First-principles data

Formula  Space group  System  measured  Method  Remark  Result
Cd5Mg2S6Se  R3m  -  -  DFT-PBEsol  -  reciprocal of the direction-averaged inverse hole effective mass 0.426 m0
Na5CuN2  I4/mmm  +1% uniaxial strain along [001]  -  WC  -  D(E) averaged from about 0.2 eV below to about 0.2 eV above EF 0.430 states/eV per atom; E_strain 0.801 meV/atom; uniaxial normal stress (compression negative) 1.086 GPa
Re₂VS₄Se₂  No. 156  -  -  r²SCAN+D3(BJ)  -  D(E) averaged from about 0.2 eV below to about 0.2 eV above EF 0.534 states/eV per atom; spin polarisation near the Fermi level 19.32 %; max. atomic spin moment ms 1.002 Bohr magnetons
C₁₄H₆Br₂O₂  No. 2  8 GPa  C14H6Br2O2 (P-1) at ambient pressure: volume 11.91 Å³/atom (100 K, diffraction)  rVV10  -  atomic volume 9.2 Å³ per atom
Nb₅Mn₄Rh  No. 123  -  -  DFT-r2SCAN  -  ρ 8.982 g/cm3; nearest-neighbor distance averaged over all atoms 2.646 Å; lattice parameter a 3.053 Å; c 15.62 Å; mean bond length between the Rh site and its 14 nearest neighbours 2.916 Å
La₂Ir₄GeSi₃  No. 115  biaxially strained by -3.6% in the (001) plane, cell otherwise fixed  -  DFT-PBEsol  -  E_strain 63.39 meV/atom; avg. in-plane stress (+ = tension) -17.20 GPa
In2ZnSiO4  C2/m  -  -  DFT-PBEsol  -  atomic volume 12.0 Å³ per atom
NbAu2  P6/mmm  -4.5% biaxial strain in the (11-20) plane  -  vdW-DF3-opt2  doubtful  average Fermi velocity 5.405 10⁵ m/s
LiOsCl6  R-3m  at 1 GPa  -  PBEsol+SOC  -  max. atomic spin moment ms 1.690 Bohr magnetons; magnitude of the largest atomic orbital magnetic moment 0.056 Bohr magnetons
In₂Ga₃P₄Sb  No. 8  ε_[010] = +1.2%, uniaxial  -  DFT-PBEsol  -  atomic volume 23.7 Å³ per atom
Ag₅Ge  No. 12  -  -  PET-MAD-S 1.6 (machine-learned potential)  -  formation energy per atom 0.10 eV atom⁻¹
CsNaTeSe  P3m1  -  -  DFT-HSE06  doubtful: two programs disagree under PBEsol  reciprocal of the direction-averaged inverse hole effective mass 1.540 m0
Pb₅MgSe₃Te₃  No. 156  -  -  DFT-PBEsol  doubtful: the gap is so narrow that the bands may be inverted  effective mass of electrons 0.18 m0
MgVBr₆  No. 148  biaxially strained by +3% in the (0001) plane, cell otherwise fixed  -  MACE-MPA-0 (machine-learned potential)  -  E_strain 5.600 meV/atom; avg. in-plane stress (+ = tension) 0.964 GPa
Ti₈Ir  No. 139  12 GPa  -  DFT (LDA)  -  D(E) averaged from about 0.2 eV below to about 0.2 eV above EF 1.638 states/eV per atom
ε-Co  No. 213  -3.6% equibiaxial strain in (001)  unstrained Co (Fm-3m): volume 11.13 Å³/atom (291 K, diffraction)  MACE-MPA-0 (machine-learned potential)  -  atomic volume 10.7 Å³ per atom
Cd2AlIn3S8  R-3m  -  -  DFT-HSE06  -  atomic volume 22.2 Å³ per atom
Sc₂MnNi₃  No. 65  ε_[001] = +1.6%, uniaxial  -  DFT-r2SCAN  -  net spin moment 0.74 μB per atom
TiVInC  P63mc  -  -  DFT-r2SCAN  -  lattice parameter a 3.073 Å; c 13.80 Å; ρ 6.639 g/cm3; nearest-neighbor distance averaged over all atoms 2.278 Å
A15 Ta₃Au  -  ε_[110] = -2.4%, uniaxial  unstrained Ta3Au (Pm-3n): volume 17.78 Å³/atom (diffraction)  CHGNet 0.3.0 (machine-learned potential)  -  atomic volume 18.0 Å³ per atom
alpha-B  No. 166  +0.8% equibiaxial strain in (112̄0)  unstrained B (β-rhombohedral, R-3m): electron mass 4.5 m_e  GLLB-SC  -  effective mass of electrons 0.60 m0
CoNi4Cu3  P2/m  -1% biaxial strain in the (001) plane  -  EAM (force field)  -  E_strain 2.588 meV/atom; avg. in-plane stress (+ = tension) -3.775 GPa
tetragonal PtS  -  +1.5% equibiaxial strain in (001)  unstrained PtS (P42/mmc): density 10.1 g/cm³; unstrained PtS (cooperite, tetragonal, P42/mmc): a = 3.47, c = 6.11 Å  DFT-r2SCAN  -  lattice parameter a 3.549 Å; c 6.040 Å; ρ 9.916 g/cm3; nearest-neighbor distance averaged over all atoms 2.330 Å; min. S–1NN distance 2.330 Å; longest S–neighbour distance in the first coordination sphere 2.330 Å
Cu₆Fe₂SnS₈  No. 115  -  volume 18.22 Å³/atom (diffraction)  DFT-r2SCAN  not the ground state  atomic volume 18.0 Å³ per atom